PET-OMAD-S (machine-learned potential) run on CdN6 (C2), at 15 GPa finished: cell volume per atom = 10.2 Å³ per atom
PET-OMat-S (machine-learned potential) run on hafnium iron nickel silicide HfFeNiSi2 (I-4m2), -0.8% uniaxial strain along [001] finished: cell volume per atom = 13.4 Å³ per atom
DFT-PBEsol run on Pd-Ni compound Pd4Ni (I4/mmm), -1% uniaxial strain along [110] finished: cell volume per atom = 13.8 Å³ per atom
DFT-PBEsol run on cadmium mercury sulfide Cd2HgS3 (P3m1) finished: cell volume per atom = 24.9 Å³ per atom
vdW-DF2 run on MgZn4SSe4 (R3m) finished: cell volume per atom = 25.2 Å³ per atom
rVV10 run on Ti3S5Se (Cm) finished: cell volume per atom = 20.1 Å³ per atom
r²SCAN+rVV10+SOC run on Zr-Zn-Sn compound Zr2Zn2Sn (Cmmm) finished: cell volume per atom = 18.6 Å³ per atom
DFT-PBEsol run on Al2GeSe (I-42d) finished: cell volume per atom = 23.6 Å³ per atom
DFT (LDA) run on Na2BiIO6 (Fm-3m) finished: cell volume per atom = 14.5 Å³ per atom
MS1 run on InGa2BAs4 (Cm) finished: cell volume per atom = 21.8 Å³ per atom
DFT-HSE06 run on scandium zirconium telluride Sc2ZrTe4 (Cmmm) finished: cell volume per atom = 27.7 Å³ per atom
DFT-HSE06 run on zirconium monogermanide (P21/m) finished: cell volume per atom = 18.6 Å³ per atom
DFT-PBEsol run on NaLiHg2I6 (Cm) finished: cell volume per atom = 36.7 Å³ per atom
DFT-PBEsol run on nickel zinc nitride Ni6Zn2N (Fm-3m) finished: cell volume per atom = 10.4 Å³ per atom
DFT-HSE06 run on strontium calcium lead telluride Sr2CaPbTe4 (P2/m), +1% uniaxial strain along [001] finished: cell volume per atom = 35.8 Å³ per atom
DFT-HSE06 run on beryllium magnesium oxide BeMg2O3 (Imm2) finished: cell volume per atom = 10.0 Å³ per atom
DFT (LDA) run on rhombohedral perovskite potassium metaniobate finished: cell volume per atom = 12.4 Å³ per atom [observed: KNbO3 (P4mm): volume 12.98 Å³/atom (diffraction)]
DFT-HSE06 run on Ca-Au compound CaAu2 (Imma) finished: cell volume per atom = 22.8 Å³ per atom [observed: volume 21.88 Å³/atom (diffraction)]
optB88-vdW run on TeO3 (R-3c) finished: cell volume per atom = 12.4 Å³ per atom [observed: volume 11.35 Å³/atom (diffraction)]
MACE-MPA-0 (machine-learned potential) run on Al2Ga3N3O3 (Pmm2) finished: cell volume per atom = 12.3 Å³ per atom
PET-MAD-S 1.6 (machine-learned potential) run on SnPb4Se2Te3 (R3m) finished: cell volume per atom = 32.4 Å³ per atom
DFT-r2SCAN run on Zr2Si (P-62m) finished: cell volume per atom = 19.8 Å³ per atom [observed: Zr2Si (I4/mcm): volume 19.39 Å³/atom (diffraction)]
PET-OMAD-S (machine-learned potential) run on ordered In0.5Ga0.5 (Fd-3m) finished: cell volume per atom = 22.1 Å³ per atom
HSEsol run on iridium nickel indium boride IrNi2InB (P4/mmm) finished: cell volume per atom = 12.2 Å³ per atom